rock-salt SSc, [001] axis strained uniaxially by +2.4% / DFT (r2SCAN) (remark: doubtful) / ρ(300 K): 54.7 μΩ-cm; vs experiment: unstrained SSc (Fm-3m): resistivity 20 μΩ cm (300 K)
hexagonal close-packed Re / DFT (PBEsol) / ρ(300 K): 12.5 μΩ-cm; vs experiment: resistivity 17.2 μΩ cm (polycrystal, 273 K, handbook value)
IrRu (space group P4/mmm, no. 123) / DFT (r2SCAN) / ρ(300 K): 6.6 μΩ-cm
hexagonal MoP, pressurized to 6 GPa / DFT (PBEsol) / ρ(300 K): 9.4 μΩ-cm
hexagonal close-packed Li / DFT (PBEsol) / ρ(300 K): 10.0 μΩ-cm; vs experiment: Li (Im-3m): resistivity 8.55 μΩ cm (DC)
B2 CdSr, [001], [110] shear strain component = +2.25% / DFT (PBEsol) / ρ(300 K): 20.2 μΩ-cm
AuMg (space group Pm-3m, no. 221), in the MgPd lattice / DFT (r2SCAN) / ρ(300 K): 3.8 μΩ-cm
bcc Ba, [111] axis strained uniaxially by +2.4% / DFT (r2SCAN) / ρ(300 K): 25.3 μΩ-cm; vs experiment: unstrained Ba (bcc, Im-3m): resistivity 34 μΩ cm (300 K)
delta-H2Ti, (001)-plane biaxial strain: -3% / DFT (r2SCAN) / ρ(300 K): 21.1 μΩ-cm; vs experiment: unstrained H2Ti (Fm-3m): resistivity 71 μΩ cm (polycrystal, 298 K, AC impedance at 10 Hz)
VMoN2 (space group P-6m2) / DFT (PBEsol) / ρ(300 K): 35.0 μΩ-cm
Cu (space group Fm-3m, no. 225), pressurized to 4 GPa / DFT (r2SCAN) / ρ(300 K): 1.6 μΩ-cm; vs experiment: Cu (fcc, Fm-3m) at ambient pressure: resistivity 1.72 μΩ cm (293 K)
B2 RuZr / DFT (PBEsol) / ρ(300 K): 6.4 μΩ-cm
In (space group I4/mmm), +0.5% biaxial strain in the (001) plane / DFT (PBEsol) / ρ(300 K): 8.0 μΩ-cm; vs experiment: unstrained In (I4/mmm): resistivity 8.4 μΩ cm (293 K)
ε-NTa (space group P-62m, no. 189), pressurized to 6 GPa / DFT (r2SCAN) / ρ(300 K): 10.6 μΩ-cm; vs experiment: NTa (ε, P-62m) at ambient pressure: resistivity 128 μΩ cm
CHfOZr (space group P4/mmm, no. 123) / DFT (PBEsol) / ρ(300 K): 20.5 μΩ-cm
AlB2-type B2Sc / DFT (r2SCAN) / ρ(300 K): 8.7 μΩ-cm; vs experiment: resistivity 55 μΩ cm
Mo2Ti (space group I4/mmm, no. 139) / DFT (PBEsol) / ρ(300 K): 8.4 μΩ-cm
hcp Sr / DFT (PBEsol) (remark: doubtful) / ρ(300 K): 27.6 μΩ-cm; vs experiment: Sr (Fm-3m): resistivity 13.4 μΩ cm (298 K)
rutile-type O2Ru, pressurized to 3 GPa / DFT (PBEsol) / ρ(300 K): 38.4 μΩ-cm; vs experiment: O2Ru (rutile, P42/mnm) at ambient pressure: resistivity 35.2 μΩ cm (300 K)
B2 RuGa (space group Pm-3m), at 4.5 GPa / DFT (PBEsol) / ρ(300 K): 10.1 μΩ-cm
CaF2-type Al2Pt, pressurized to 3 GPa / DFT (r2SCAN) / ρ(300 K): 6.7 μΩ-cm
hexagonal close-packed Zn, (11-20)-plane biaxial strain: +1.5% / DFT (PBEsol) / ρ(300 K): 7.6 μΩ-cm; vs experiment: unstrained Zn (hcp, P63/mmc): resistivity 5.916 μΩ cm (polycrystal, 293 K)
AlCNb2 MAX phase / DFT (PBEsol) / ρ(300 K): 16.2 μΩ-cm; vs experiment: resistivity 39 μΩ cm (295 K)
Li3Ga2 (space group R-3m) / DFT (r2SCAN) / ρ(300 K): 12.4 μΩ-cm
hcp Ag / DFT (r2SCAN) / ρ(300 K): 1.9 μΩ-cm; vs experiment: Ag (Fm-3m): resistivity 1.59 μΩ cm (DC)
WGeSi (space group P4/nmm) / DFT (PBEsol) / ρ(300 K): 16.3 μΩ-cm
Ta (space group Im-3m, no. 229), (001)-plane biaxial strain: +1% / DFT (PBEsol) (remark: doubtful) / ρ(300 K): 12.9 μΩ-cm; vs experiment: unstrained Ta (bcc, Im-3m): resistivity 12.3 μΩ cm
Ru2Ti3 (space group I4/mmm) / DFT (PBEsol) / ρ(300 K): 11.0 μΩ-cm
AgPt2Ru (space group P3m1, no. 156) / DFT (PBEsol) / ρ(300 K): 24.5 μΩ-cm
B2CNi2Y (space group I4/mmm, no. 139) / DFT (PBEsol) / ρ(300 K): 29.2 μΩ-cm; vs experiment: resistivity 50 μΩ cm (polycrystal, 300 K, four-probe)
fluorite-type H2La (space group Fm-3m, no. 225), pressurized to 10 GPa / DFT (r2SCAN) / ρ(300 K): 16.7 μΩ-cm; vs experiment: H2La (Fm-3m) at ambient pressure: resistivity 30 μΩ cm (295 K)
gamma-CMo (space group P-6m2, no. 187) / DFT (r2SCAN) / ρ(300 K): 8.4 μΩ-cm; vs experiment: CMo (hexagonal): resistivity 50 μΩ cm